First-principles data

compound & space group & system & theory & remark & result & experiment \\
\hline
Rb$_{4}$SnP$_{2}$ & R-3m & - & r²SCAN+SOC & - & atomic volume 41.4 Å³/atom & - \\
1T-HfS2 & P-3m1 & - & GW (G₀W₀@r²SCAN) & - & theoretical E$_{g}$ 2.05 eV & band gap = 2.0 eV (indirect) \\
Hf$_{3}$Pt$_{2}$ & C2/m & - & HSE06 & - & theoretical E$_{g}$ 0.00 eV & - \\
Ba$_{3}$Au$_{2}$Hg$_{2}$As$_{4}$ & P-3m1 & - & PBEsol & - & B$_{0}$ 56 GPa & - \\
MoIr & P4/mmm & - & HISS & without LO-TO splitting & highest phonon wavenumber at q = 0 (without LO–TO splitting) 177 1/cm & - \\
As$_{2}$Se$_{3}$ & R-3m & ε$_{biax}$ = +3.6% in the (0001) plane & rev-vdW-DF2 & - & atomic volume 23.9 Å³/atom & unstrained As2Se3 (P21/c): volume = 25.93 Å³/atom (diffraction) \\
Cs$_{2}$AgRhCl$_{6}$ & P-3m1 & ε$_{biax}$ = -1% in the (10-10) plane & PBEsol & - & atomic volume 28.1 Å³/atom & - \\
LiHfRhSi & F-43m & - & DD-r²SCANH & - & theoretical E$_{g}$ 2.17 eV & - \\
Zn$_{2}$PtAg & P4/mmm & - & WC & - & theoretical E$_{g}$ 0.00 eV & - \\
CdZn3Se3Te & R3m & - & SevenNet-l3i5 (machine-learned potential) & - & formation energy per atom -0.62 eV atom⁻¹ & - \\
Ti4CN2 & I4/mmm & - & PBEsol & - & bulk resistivity at room temperature 33.3 micro-ohm cm & - \\
B19 AuCd & Pmma & - & HSE06 & - & formation energy per atom -0.21 eV atom⁻¹ & AuCd (phase not stated): formation enthalpy = -9.28 kcal/mol (298.15 K) \\
B4PAsSb2 & Pmm2 & at 2 GPa & HSE06 & - & atomic volume 14.9 Å³/atom & - \\
AgCuZnSiTe$_{4}$ & I-4 & - & HSE03+SOC & - & atomic volume 28.6 Å³/atom & - \\
ZnPt2In & Pmm2 & +0.5% biaxial strain in the (010) plane & MACE-MPA-0 (machine-learned potential) & without LO-TO splitting & highest phonon wavenumber at q = 0 (without LO–TO splitting) 178 1/cm & - \\
Ti$_{3}$Fe$_{2}$Ga$_{3}$ & P-62m & - & HSEsol & - & theoretical E$_{g}$ 0.00 eV & - \\